Calculated properties

Q: What does r²SCAN+rVV10 give for In2Al4N5As (P3m1, #156) (remark: doubtful: it includes the strain energy of another functional's geometry)?
A: The formation energy is -1.0 eV per atom.

Task: estimate the GGA-PBE result for In3B3P5As (P3m1, #156).
Answer: formation energy 0.2 eV per atom

Q: What does LDA give for Si3CSn2 (P3m1)?
A: The formation energy is 0.6 eV per atom.

Q: What does PBE+U give for EuCr4Al8 (I4/mmm)?
A: The formation energy is -0.1 eV per atom.

Task: estimate the LDA result for Co5C8 (F-43m) (remark: doubtful: it includes the strain energy of another functional's geometry).
Answer: formation energy 1.2 eV per atom

Q: What does RPBE give for FePt2Ni (P4/mmm, #123)?
A: The formation energy is -0.2 eV per atom.

Q: What does PET-OMat-S (machine-learned potential) give for 4H-SiC?
A: The formation energy is -0.3 eV per atom.
Experiment gives SiC (P63mc) a formation enthalpy of -66.6 kJ/mol, or -0.345 eV/atom (4H).

Task: estimate the LDA result for Nb3Zr2N5 (R-3m, #166).
Answer: formation energy -1.7 eV per atom

Task: estimate the GGA-PBEsol result for Ni2MnIn (P4_2/mmc, #131) (remark: doubtful: it includes the strain energy of another functional's geometry).
Answer: formation energy 0.0 eV per atom
In the lab, Ni2MnIn (Fm-3m) shows a formation enthalpy of -97.99 kJ/mol (298 K, direct reaction calorimetry).

Task: estimate the GGA-PBEsol result for TiNbO4 (Imm2, #44) (remark: doubtful).
Answer: formation energy -2.8 eV per atom

Q: What does r²SCAN give for ZrTi3Si4 (Pm)?
A: The formation energy is -0.8 eV per atom.

Q: What does SevenNet-0 (machine-learned potential) give for SnPtS4 (P-3m1, #164) (remark: doubtful: it includes the strain energy of another functional's geometry)?
A: The formation energy is -0.3 eV per atom.